{"formula": "SnTiCo2O6", "sg": "No. 146", "xc": "MACE-MPA-0 (machine-learned potential)", "bulk modulus [GPa]": 163}
{"formula": "MgCd2HgTe4", "sg": "Cm", "xc": "SevenNet-0+D3(BJ) (machine-learned potential)", "bulk modulus [GPa]": 39}
{"formula": "ordered Ga0.75Al0.25As0.75Sb0.25", "sg": "No. 156", "xc": "GGA-PBE", "bulk modulus [GPa]": 58}
{"formula": "ZnCd2F2Br4", "sg": "I4/mmm", "xc": "PET-MAD-S 1.6 (machine-learned potential)", "bulk modulus [GPa]": 32}
{"formula": "CaSrSbI", "sg": "No. 123", "xc": "r2SCAN+D3(BJ)", "bulk modulus [GPa]": 32}
{"formula": "Pb4Au", "sg": "No. 68", "xc": "PET-MAD-S 1.6 (machine-learned potential)", "bulk modulus [GPa]": 43}
{"formula": "ordered AlSb0.75As0.25", "sg": "No. 215", "xc": "PET-MAD-S 1.6 (machine-learned potential)", "bulk modulus [GPa]": 54}
{"formula": "CdYRbAs2", "sg": "No. 36", "xc": "PET-OMat-S (machine-learned potential)", "bulk modulus [GPa]": 39}
{"formula": "Co3Ag", "sg": "Pm-3m", "xc": "GGA-PBE", "bulk modulus [GPa]": 169}
{"formula": "VWHfC3", "sg": "No. 156", "xc": "GGA-PBE", "bulk modulus [GPa]": 290}
{"formula": "Sb2Te3 (antimony tritelluride)", "sg": "No. 62", "observed": "Sb2Te3 (alpha, rhombohedral, R-3m): bulk modulus 36.1 GPa (powder, equation of state from earlier experiments)", "xc": "MACE-MPA-0+D3(BJ) (machine-learned potential)", "bulk modulus [GPa]": 24}
{"formula": "ordered Mg2TiSi0.5Ge0.5O6", "sg": "No. 146", "xc": "SevenNet-l3i5+D3(BJ) (machine-learned potential)", "bulk modulus [GPa]": 181}